Calculated properties

Hf4MgS8 (space group F-43m)
functional: r²SCAN+rVV10
mean atomic volume: 22 Å³ per atom

S4Ti3 (space group P-3m1)
functional: rev-vdW-DF2
mean atomic volume: 16 Å³ per atom

AsHfLiO5 (space group Pnma)
functional: r²SCANh
mean atomic volume: 12 Å³ per atom

alpha-GeSe (space group Pnma)
functional: r²SCAN+rVV10
mean atomic volume: 23 Å³ per atom
measured: volume 22.57 Å³/atom (diffraction)

O3TiY (space group P-1)
functional: r²SCAN+U
mean atomic volume: 13 Å³ per atom
measured: O3TiY (Pnma): volume 11.47 Å³/atom (127 K, diffraction)

AlAsSZn (space group R3m)
functional: DFT-r2SCAN
mean atomic volume: 21 Å³ per atom

AlB3N4 (space group P-43m)
functional: DFT-HSE06
mean atomic volume: 7 Å³ per atom

P6PtZn (space group Pn-3)
functional: DFT-HSE06
mean atomic volume: 17 Å³ per atom